DFT-r2SCAN predicts that magnesium metasilicate ilmenite has a cohesive energy E_coh of 5.94 eV atom⁻¹.
MS2 gives ferroselite (iron diselenide) a formation energy per atom of -0.51 eV atom⁻¹. Measurements on it find a formation enthalpy of -109 kJ/mol (give or take 0.052, at 298 K).
rev-vdW-DF2 predicts that Mg7Si4O14(OH)2 in C2 has a compression modulus of 137 GPa. When Mg1.75SiH0.5O4 (alloy, hydrous wadsleyite, Imma) is measured, the bulk modulus is 153 GPa (single crystal, isothermal, K' fixed at 4, high-pressure X-ray diffraction).
vdW-DF2 predicts that alpha-thorium dicarbide in C2/c has an a of 6.917 angstrom, a lattice constant b of 4.333 angstrom, a lattice parameter c of 6.942 angstrom and a β angle of 103.17 degrees. Measurements on ThC2 (C2/c) find a = 6.691, b = 4.231, c = 6.744 Å (monoclinic C2/c, powder, on the paper's own axes).